HSE06 run on Ga2 Mn1 S2 Se2 (P1) finished: volume = 24 Å³ per atom
AM05 run on Ga2 Pb1 Te4 (Cccm) finished: volume = 32 Å³ per atom
PET-MAD-S 1.6 (machine-learned potential) run on Co2 Mo1 Ti1 (I4/mmm), under an applied pressure of 10 GPa finished: volume = 12 Å³ per atom
Stillinger-Weber (force field) run on Hg5 S3 Se2 (Cm) finished: volume = 26 Å³ per atom
HSE06 run on Ni1 Pd1 Sr2 (P6₃/mmc) finished: volume = 32 Å³ per atom
PBEsol run on As1 B4 Mo10 P1 (I422) finished: volume = 12 Å³ per atom
PBEsol run on Co2Pt2Cu3 (C2/m), -0.75% biaxial strain in the (001) plane finished: volume = 12 Å³ per atom
LDA run on Al2 C6 Cl10 N2 S4 (P-1), under an applied pressure of 0.5 GPa finished: volume = 19 Å³ per atom [observed: Al2 C6 Cl10 N2 S4 (P-1) at ambient pressure: volume = 22.63 Å³/atom (293 K, diffraction)]
SCAN+rVV10 run on Mg4 S1 Se2 Te1 (I-42m) finished: volume = 27 Å³ per atom
rev-vdW-DF2 run on S1 Te5 Ti3 (P3m1), (0001)-plane biaxial strain: +2% finished: volume = 26 Å³ per atom
r²SCAN run on Mo1 Nb1 V8 (C2/m) finished: volume = 14 Å³ per atom
r²SCAN run on Co1 Ga1 Lu1 O4 (Cm), under an applied pressure of 3 GPa finished: volume = 12 Å³ per atom
LDA run on As1 Be2 P3 Si2 (C2) finished: volume = 17 Å³ per atom
HSEsol run on B1 Mo1 (I4₁/amd), [001] axis strained uniaxially by +2% finished: volume = 10 Å³ per atom [observed: unstrained B1 Mo1 (I41/amd): volume = 10.23 Å³/atom (diffraction)]
r²SCAN run on Cu7 In1 O4 (C2/m) finished: volume = 14 Å³ per atom
MS-PBEl run on wolframite-type MnMoO₄ (P2/c), (001)-plane biaxial strain: -2.25% finished: volume = 11 Å³ per atom [observed: unstrained MnMoO4 (C2/m): volume = 14.23 Å³/atom (diffraction)]
LDA run on Bi1 Cu3 (I4/mmm) finished: volume = 15 Å³ per atom
HSE06 run on Al1 As3 B1 Ga1 (Cm) finished: volume = 19 Å³ per atom
BEEF-vdW run on S8 Ti1 V1 Zr2 (P-3m1), under an applied pressure of 1 GPa finished: volume = 21 Å³ per atom
HISS run on As1 Hf1 P1 Zr1 (P-6m2) finished: volume = 19 Å³ per atom
PBEsol run on K2Sc2O2TeS (Pmm2) finished: volume = 25 Å³ per atom
PBEsol run on Au1 Cs1 Se2 (P4/mbm), under an applied pressure of 0.5 GPa finished: volume = 31 Å³ per atom
rev-vdW-DF2 run on Mo1 Te8 W3 (Imm2), (010)-plane biaxial strain: +1% finished: volume = 26 Å³ per atom
r²SCAN run on Co3 Ge2 Ni3 Si4 (Pm) finished: volume = 12 Å³ per atom